We ran MACE-MPA-0 (machine-learned potential) on rutile HfO2 (P42/mnm) (+1.2% biaxial strain in the (001) plane) and found that its V/N is 13 Å³/atom. As measured, unstrained HfO2 (P21/c) has a volume of 11.53 Å³/atom (diffraction).